{"compound": "Ni3Sb", "space_group": "I4/mmm", "method": "DFT-HSE06", "atomic volume [Å3/atom]": 12.5, "experimental value": "Ni3Sb (Pmmn): volume 13.02 Å³/atom (diffraction)"}
{"compound": "LaCu2In3", "space_group": "P6/mmm", "method": "DFT-PBEsol", "lowest optical phonon frequency at Γ (imaginary shown as negative) [cm⁻¹]": 27.87}
{"compound": "LaAu4Pd", "space_group": "F-43m", "method": "LDA (VWN)", "calculated band gap [eV]": 0.00}
{"compound": "LaAuTe2", "space_group": "C2/m", "method": "r2SCAN+D4", "remark": "doubtful", "one-third of the trace of the high-frequency dielectric tensor": 9.808, "long-wavelength index of refraction (isotropic average)": 3.132}